First-principles data

Within r2SCAN meta-GGA, TaPt6Al [P4/mmm] is found to have an interband ε_2 at 0.5 eV of 15, an interband ε_2 at 0.75 eV of 27, an interband ε_2 at 1 eV of 30, an interband ε_2 at 1.25 eV of 29, an interband ε_2 at 1.5 eV of 30 and an interband ε_2 at 2 eV of 32.
Within r2SCAN+rVV10, Sn4Te3S [Pmn21] is found to have a nearest-neighbour bond length d(Sn–S) of 2.65 Å and a nearest-neighbour bond length d(Sn–Te) of 3.07 Å.
Within r2SCAN meta-GGA, SmFe2Ga8 [Pbam] is found to have a volume per atom of 16.2 A^3/atom.
CaMgSn [Pnma] was studied in HSE06 hybrid DFT, where its calculated fundamental gap including spin–orbit effects equals 0.00 eV.
CaScAu4Al2 [R-3m] was studied in r2SCAN meta-GGA, where its formation enthalpy equals -0.67 eV atom⁻¹.
C6H12O12·2H2O [P-1] was studied in r2SCAN+rVV10, where its volume per atom equals 7.2 A^3/atom. In experiments on it, the volume is 7.50 Å³/atom (295 K, diffraction).
Within r2SCAN meta-GGA, Ni3VSe3S [R3m] is found to have a spontaneous magnetization of 0.22 T and a spin polarisation at the Fermi level of -65 %.
Rb3Au2TlSb2 [Pm] was studied in r2SCAN+rVV10 shifted to the HSE06 gap, where its index of refraction at 9° to the a-axis for a wavelength of 589 nm equals 3.36, its refractive index approximately perpendicular to (001) at a wavelength of 589 nm equals 3.37 and its refractive index n_b at 589 nm equals 4.04.
SrMg2Rh [Cmcm] was studied in r2SCAN meta-GGA, where its interband ε_2 at 0.5 eV equals 67, its interband ε_2 at 0.75 eV equals 43, its interband ε_2 at 1 eV equals 26, its interband ε_2 at 1.25 eV equals 18, its interband ε_2 at 1.5 eV equals 17 and its interband ε_2 at 2 eV equals 14.
Within r2SCAN meta-GGA, Y3GaSi3 [Imm2] is found to have a main component V_zz of the EFG tensor at Ga of -1.20 ×10²¹ V/m², an EFG asymmetry (Ga) of 0.13, a Ga quadrupolar coupling constant C_Q (absolute value) of 4.95 MHz and a Ga NQR frequency ν_NQR (highest line) of 2.48 MHz.
Tl4Cd3F10 [I4/mmm] was studied in r2SCAN meta-GGA, where its electron effective mass m* equals 0.82 m0.
Within r2SCAN meta-GGA, Sc5Co4Au [P4/mmm] is found to have an electron occupation of the 3d subshell per scandium atom of 2.0, an E_F-referenced center of mass of the occupied Sc 3d partial DOS of -1.71 eV, an electron occupation of the 3d subshell per cobalt atom of 7.9, an E_F-referenced center of mass of the occupied Co 3d partial DOS of -1.70 eV, an electron occupation of the 5d subshell per gold atom of 9.6 and an E_F-referenced center of mass of the occupied Au 5d partial DOS of -5.21 eV.